## Y2Ru2O7 (Fd-3m)
DFT-PBEsol results
total magnetic moment per atom: 0.07 μB per atom

## Fe5Si (P-62m, hexagonal), at the lattice parameters of Ni5Si
MVS results
total magnetic moment per atom: 2.07 μB per atom

## MnS2 (P63mc)
hybrid DFT (HSE06) results
total magnetic moment per atom: 1.00 μB per atom

## Mn3CoNi4 (P4/mmm, tetragonal)
DFT (LDA) results
total magnetic moment per atom: 0.76 μB per atom

## NaCuMnSe2 (Cm, monoclinic), (001) in-plane biaxial strain of +1.6%
DFT-PBEsol results
total magnetic moment per atom: 0.00 μB per atom

## YCo (Cmcm, orthorhombic), at the lattice parameters of YAl
hybrid DFT (HSE06) results
remark: doubtful: it relaxed to a cell whose proportions differ from the given one's by over 8%
total magnetic moment per atom: 0.52 μB per atom
observed: YCo (amorphous): saturation moment per atom = 0.3 μB (film, 4.2 K)

## MnSi2 (Fm-3m, cubic)
DFT (LDA) results
total magnetic moment per atom: 0.00 μB per atom

## BaSrCr4O8 (P-31m, trigonal)
hybrid DFT (HSE06) results
total magnetic moment per atom: 0.86 μB per atom

## Ca2MnI6 (P-31m, trigonal), P = 2 GPa
rev-vdW-DF2 results
total magnetic moment per atom: 0.56 μB per atom

## cubic BaFeO3 (Pm-3m), -1.2% uniaxial strain along [111]
DFT (r2SCAN) results
total magnetic moment per atom: 0.80 μB per atom
observed: unstrained BaFeO3 (cubic perovskite, Pm-3m): saturation moment per atom = 0.7 μB (powder, in a saturating field, magnetisation)

## VPt2S6 (R-3, rhombohedral), magnetic moments reversed on every other (10-10) plane
DFT (r2SCAN) results
total magnetic moment per atom: 0.00 μB per atom

## Mn2FePd9 (P-3m1), on the lattice of Mn2FeNi9
hybrid DFT (HSE06) results
total magnetic moment per atom: 1.20 μB per atom

## InGaTi5Sb7 (R3m, rhombohedral)
DFT-PBEsol results
total magnetic moment per atom: 0.11 μB per atom

## Fe2Co2Ni3 (Cmmm, orthorhombic)
r2SCAN+rVV10 results
total magnetic moment per atom: 1.62 μB per atom

## Ca2OsBiO6 (R-3, rhombohedral)
LAK results
remark: doubtful: the run may have ended in a false, metastable or unconverged electronic or spin state
total magnetic moment per atom: 0.00 μB per atom

## Heusler NbCo2Al (Fm-3m), -1.5% uniaxial strain along [001]
LDA+SOC results
total magnetic moment per atom: 0.42 μB per atom
observed: unstrained NbCo2Al (Fm-3m): saturation moment per atom = 0.338 μB (at 4.2 or 5 K)